{"compound": "SrAu₂AgAl₂", "space_group": "P3̄m1", "method": "AM05", "DOS near E_F (about ±0.2 eV) [states/eV per atom]": 0.346}
{"compound": "Zr₂TiAuN", "space_group": "P4/mmm", "method": "MACE-MPA-0 (machine-learned potential)", "mean atomic volume [Å³ per atom]": 16.6}
{"compound": "PtB", "space_group": "C2/m", "method": "HSE06", "calculated E_gap [eV]": 0.00}
{"compound": "InPbSb", "space_group": "P6₃mc", "method": "PET-MAD-S 1.6 (machine-learned potential)", "bulk modulus [GPa]": 34}
{"compound": "Pd₂Cu₂Zn", "space_group": "I4/mmm", "method": "r²SCAN", "frequency of the lowest Γ-point optical mode (negative values denote imaginary frequencies) [cm-1]": 108.1}
{"compound": "V6CN5", "space_group": "P-3m1", "method": "r²SCAN", "formation energy from the elements [eV atom⁻¹]": -1.06}
{"compound": "ZrTi₂SnS₈", "space_group": "P2/m", "method": "GFN1-xTB (tight binding)", "remark": "doubtful: it relaxed to a cell whose proportions differ from the given one's by over 8%", "mean atomic volume [Å³ per atom]": 18.0}
{"compound": "Ca2O2BrCl", "space_group": "C2/m", "method": "HSE06+D3(BJ)", "remark": "doubtful", "average electron effective mass [mₑ]": 1.30}
{"compound": "CoPd5", "space_group": "P-62m", "method": "r2SCAN+rVV10", "DOS near E_F (about ±0.2 eV) [states/eV per atom]": 1.052, "spin polarisation in the vicinity of the Fermi level [%]": -70.53, "largest local magnetic moment (spin contribution) [μB]": 2.417}
{"compound": "BaAuZnIn", "space_group": "R3m", "method": "optB88-vdW", "mean atomic volume [Å³ per atom]": 28.0}
{"compound": "BaAsH", "space_group": "R3m", "method": "LDA", "average electron effective mass [mₑ]": 0.37}
{"compound": "Ca₈Cd₃Ag", "space_group": "P422", "method": "PET-MAD-S 1.6 (machine-learned potential)", "shear modulus (VRH average) [GPa]": 12.55, "E_VRH [GPa]": 32.42, "single-crystal elastic constant C11 [GPa]": 41.44, "single-crystal elastic constant C12 [GPa]": 20.93, "single-crystal elastic constant C13 [GPa]": 17.36, "single-crystal elastic constant C33 [GPa]": 39.89}
{"compound": "MgGeAsP", "space_group": "I2₁2₁2₁", "method": "MN12-L", "average electron effective mass [mₑ]": 0.41}
{"compound": "Sc₄SbTe₄", "space_group": "C2/m", "system": "-3% uniaxial strain along [001]", "method": "HSE06", "mean atomic volume [Å³ per atom]": 27.3}
{"compound": "ordered CuS₀.₅Te₀.₅", "space_group": "P4̄m2", "system": "+2.4% biaxial strain in the (100) plane", "method": "LDA", "DOS near E_F (about ±0.2 eV) [states/eV per atom]": 0.658, "average Fermi velocity [10⁵ m/s]": 4.500, "strain-induced change in total energy [meV/atom]": 4.577, "direction-averaged in-plane stress σ_ip (positive for tension) [GPa]": 1.333}
{"compound": "ordered Ta₁.₅Nb₁.₅Ir", "space_group": "Pmm2", "method": "r²SCAN", "mass per unit volume [g/cm³]": 14.71, "mean distance to the closest neighbouring atom [Å]": 2.642, "a [Å]": 5.120, "cell length b [Å]": 5.170, "lattice parameter c [Å]": 5.145, "average nearest-neighbor distance at the 14-coordinate Ta site [Å]": 2.988}
{"compound": "Sn₅Ge₄Si₃", "space_group": "Cm", "method": "HSEsol", "mean atomic volume [Å³ per atom]": 26.2}
{"compound": "HfAlC₂", "space_group": "P4/mmm", "method": "WC", "frequency of the lowest Γ-point optical mode (negative values denote imaginary frequencies) [cm-1]": 164.0}
{"compound": "Ga2AlBP4", "space_group": "P3m1", "system": "+3% biaxial strain in the (10-10) plane, other dimensions held", "method": "PBEsol", "calculated E_gap [eV]": 0.49}
{"compound": "MgZn₄SeTe₄", "space_group": "Imm2", "system": "-1.2% uniaxial strain along [001]", "method": "PBEsol", "remark": "doubtful", "static ε_r": 10.7}
{"compound": "Ta₂AlW₆Ti₃", "space_group": "Imm2", "method": "r²SCAN", "mean atomic volume [Å³ per atom]": 16.3}
{"compound": "RbNa₂F₃", "space_group": "Immm", "method": "PET-MAD-S 1.6 (machine-learned potential)", "mean atomic volume [Å³ per atom]": 16.0}
{"compound": "ordered Zn₀.₅Cd₀.₅Se", "space_group": "Cmmm", "method": "HSE06", "maximum zone-centre vibrational frequency of the computational cell [cm-1]": 216.1, "mixing enthalpy with respect to P42/mnm CdSe and P42/mnm ZnSe [meV/atom]": 8.993}
{"compound": "AgAlSnS₄", "space_group": "I4̄", "system": "+0.8% biaxial strain in the (001) plane", "method": "HSE06", "calculated E_g^dir [eV]": 2.905}
{"compound": "Ca₃SrTa₂O₉", "space_group": "P6₃/m", "method": "HSE06", "calculated E_gap [eV]": 6.23}
{"compound": "SrNiSi2", "space_group": "R-3m", "method": "HSE06", "single-crystal elastic constant C13 [GPa]": 36.52, "single-crystal elastic constant C33 [GPa]": 120.6, "single-crystal elastic constant C44 [GPa]": 50.41, "ν_VRH": 0.253, "polycrystalline longitudinal sound velocity [km/s]": 5.861, "S-wave velocity of the polycrystalline material [km/s]": 3.372}
{"compound": "VSe", "space_group": "P63/mmc", "method": "r2SCAN+SOC", "remark": "not the ground state", "DOS near E_F (about ±0.2 eV) [states/eV per atom]": 0.103, "largest local magnetic moment (spin contribution) [μB]": 2.654, "magnitude of the largest atomic orbital magnetic moment [μB]": 0.019}
{"compound": "rock-salt GaN", "space_group": "Fm-3m", "method": "PBEsol", "remark": "without LO-TO splitting", "highest phonon wavenumber at q = 0 (without LO–TO splitting) [cm-1]": 242, "experiment": "GaN (F-43m): highest zone-centre phonon 552 cm⁻¹"}
{"compound": "Ba4SSe3", "space_group": "Cmmm", "system": "-2.4% biaxial strain in the (100) plane", "method": "HSE06", "calculated E_g^dir [eV]": 2.771}
{"compound": "Ag₄CuAu₃As₄", "space_group": "I4̄2m", "method": "HISS", "mean atomic volume [Å³ per atom]": 18.5}
{"compound": "Ti₂CoAl₃", "space_group": "R3̄m", "method": "LDA", "DOS near E_F (about ±0.2 eV) [states/eV per atom]": 1.078}
{"compound": "TiSTe", "space_group": "R3̄m", "method": "r2SCAN+D3(BJ)", "DOS near E_F (about ±0.2 eV) [states/eV per atom]": 0.366}